Calculated properties

| formula | symmetry | system | measured | method | remark | average volume per atom [Å³/atom] |
|---|---|---|---|---|---|---|
| wurtzite BSb | - | - | - | r2SCAN+D3(BJ) | - | 17.8 |
| BrClHNa | Cm, No. 8 | biaxially strained by +1.5% in the (100) plane | - | DFT (PBEsol) | - | 25.6 |
| CNNb2Ta2 | P3m1, No. 156 | - | - | hybrid DFT (HSE06) | - | 13.6 |
| Cd2Zn5Se7 | R3m | - | - | Stillinger-Weber (force field) | - | 24.1 |
| CaGePtSi2 | I4mm, No. 107 | - | - | mBEEF | - | 18.1 |
| MoWSe6 | P4/n | - | - | DFT (PBEsol) | doubtful: it relaxed to a cell whose proportions differ from the given one's by over 8% | 28.1 |
| F2OSe | Pca21, No. 29 | under 8 GPa pressure | F2OSe (Pca21) at ambient pressure: volume 16.44 Å³/atom (diffraction) | rVV10 | - | 12.6 |
| BaNa4Sb2 | R-3m, No. 166 | - | - | DFT (PBEsol) | - | 30.7 |
| Al3Rh2Ta | P4mm, No. 99 | - | - | DFT (PBEsol) | - | 14.4 |
| Lu3O4S3Sc | Amm2, No. 38 | - | - | DFT (r2SCAN) | - | 15.4 |
| CaPbSe2 | Cmmm, No. 65 | - | - | PET-MAD-S 1.6 (machine-learned potential) | - | 28.0 |
| InPS3Se | P1 | +3% uniaxial strain along [001] | - | DFT (PBEsol) | - | 25.1 |
| Al2HfZn | P4/mmm, No. 123 | - | - | PET-OMat-S (machine-learned potential) | - | 16.7 |
| Cr2Ni3Pt3 | Fmmm, No. 69 | - | - | DFT (r2SCAN) | - | 13.1 |
| Zr4Cu3In | P4/mmm | - | - | SevenNet-0 (machine-learned potential) | - | 18.9 |
| BaFScSi | P4/nmm, No. 129 | biaxially strained by +0.75% in the (100) plane | - | MACE-MPA-0 (machine-learned potential) | - | 25.6 |
| C4HfVW2 | I4/mmm, No. 139 | - | - | DFT (PBEsol) | - | 10.3 |
| La2PtZnN | P4/mmm | - | - | optB86b-vdW | - | 20.5 |
| B2C8HgN8 | P-3m1, No. 164 | biaxially strained by -1.5% in the (0001) plane | - | PET-MAD-S 1.6+D3(BJ) (machine-learned potential) | - | 16.4 |
| KNdSe2 | R-3m, No. 166 | - | - | hybrid DFT (HSE06) | - | 31.1 |
| ordered Si0.5Ge0.5Cl2 | Pmn21, No. 31 | biaxially strained by +2% in the (100) plane | - | rVV10 | - | 29.1 |
| ordered Hg0.5Mg0.5Se | Pmc21, No. 26 | biaxially strained by +1.2% in the (001) plane | - | MS2 | - | 28.0 |
| OZn | - | biaxially strained by +1.6% in the (10-10) plane | unstrained OZn (P63mc): volume 11.90 Å³/atom (293 K, diffraction) | DFT (LDA) | - | 11.4 |
| CdPbSSe | R3m, No. 160 | - | - | DFT (r2SCAN) | - | 31.6 |